Computed values

optB86b-vdW predicts that A15 trichromium silicide has a calculated band-gap energy of 0.00 eV. When Cr3Si (Pm-3n) is measured, the band gap is 0 eV (A15, metallic, no gap).

HSE06 predicts that MgAl2O4 spinel (space group Fd-3m) (+2.4% uniaxial strain along [111], other dimensions held) has a calculated band-gap energy of 6.86 eV.

HSE06 predicts that ordered TiS0.4Se1.2Te0.4 (space group P3m1, No. 156) (ε_biax = +1% in the (0001) plane) has a calculated band-gap energy of 0.00 eV.

PBEsol predicts that AlGaN2 (space group P4/nmm) (4 + 4 superlattice) has a calculated band-gap energy of 1.47 eV.

GW (G₀W₀@HSE06) gives RbMgAgTe2 (space group I-4m2, No. 119) (uniaxial strain ε = -1% along [001]) a calculated band-gap energy of 2.84 eV.

PBEsol+SOC predicts that LaMnBiO6 (space group P312, No. 149) (remark: not the ground state) has a calculated band-gap energy of 0.95 eV.

vdW-DF3-opt1 predicts that Cu2SnBr6 (space group R-3, No. 148) (at 4 GPa) has a calculated band-gap energy of 0.23 eV.

TPSSh predicts that ZrTiSnS6 (space group P3m1, No. 156) (uniaxial strain ε = -1% along [11-20]) has a calculated band-gap energy of 1.08 eV.

evGW0@r²SCAN predicts that AgI (space group Cmme) has a calculated band-gap energy of 3.44 eV. As measured, AgI (phase not stated) has a band gap of 2.78 eV.

HSE06+D3(BJ) predicts that antimony triselenide (space group P-3m1, No. 164) has a calculated band-gap energy of 0.24 eV. Measurements on Sb2Se3 (orthorhombic, Pnma) find a band gap of 1.2 eV (0 K, approximate).

sX-LDA predicts that Al4NP2Bi (space group Pmm2, No. 25) (using the Ga4NP2Bi cell parameters) has a calculated band-gap energy of 0.00 eV.

HSE06 gives LiSc2BiO6 (space group R3) (at 8 GPa) a calculated band-gap energy of 3.94 eV.

vdW-DF-C09 predicts that TiNiCuAl (space group F-43m, No. 216) (ε_biax = +0.5% in the (001) plane) has a calculated band-gap energy of 0.00 eV.

r²SCAN+D3(BJ)-ATM+SOC predicts that CuAlTe2 (space group Pm) (at 0.5 GPa) has a calculated band-gap energy of 0.88 eV. When CuAlTe2 (I-42d) at ambient pressure is measured, the band gap is 2.18 eV (single crystal, 80 K, absorption edge from transmission and reflection).

evGW@r²SCAN predicts that Li2NaTaS4 (space group P-42m, No. 111) (under biaxial strain of +4.5% in the (001) plane, other dimensions fixed) has a calculated band-gap energy of 6.73 eV.

PBEsol gives Cs2WO2S2 (space group C2/c, No. 15) (ε_biax = -2.25% in the (001) plane) a calculated band-gap energy of 2.64 eV.

HSE03 predicts that SmNi2P2 (space group Fmmm) (+3% biaxial strain in the (001) plane) has a calculated band-gap energy of 0.00 eV.

HSE06 predicts that Zn3BiI3 (space group Pm, No. 6) has a calculated band-gap energy of 1.10 eV.

AK13 gives InGa6P7 (space group R3m) (+2% biaxial strain in the (0001) plane, other dimensions held) a calculated band-gap energy of 1.88 eV.

HSE06 gives NaGeN (space group P6_3mc, No. 186) a calculated band-gap energy of 2.67 eV.

HISS+SOC gives Sr3Lu4O9 (space group R32, No. 155) (using the Ba3Lu4O9 cell parameters) a calculated band-gap energy of 5.23 eV.

HSE06 gives CaZn3S4 (space group Amm2, No. 38) a calculated band-gap energy of 3.11 eV.

M06-SX gives Ga5AlP4As2 (space group P3m1, No. 156) a calculated band-gap energy of 1.17 eV.

HISS predicts that wurtzite beryllia (uniaxial strain ε = +2% along [1-100]) has a calculated band-gap energy of 10.67 eV. As measured, unstrained BeO (P63mc) has a band gap of 10.59 eV (ground-state structure, not zinc-blende; at Γ).